Computed values

Q: What does HSE06@PBE give for Na₂ZnO₂ (P2₁/c)?
A: The computed lowest direct bandgap is 3.051 eV.

Q: What does GGA-PBE give for 2H delafossite CuAlO₂ (-4.5% uniaxial deformation along [0001], cell otherwise fixed)?
A: The computed lowest direct bandgap is 2.576 eV.

In experiments on unstrained LaScO3 (Pnma), the band gap is 6.0 eV (onset of optical conductivity).
Task: estimate the GGA-PBE result for orthorhombic LaScO₃ (Pnma) (-1.2% isotropic strain within the (001) plane).
Answer: computed lowest direct bandgap 3.929 eV

Q: What does B3LYP give for ordered Hf₀.₂₅Ti₀.₇₅O₂ (C2/m)?
A: The computed lowest direct bandgap is 3.713 eV.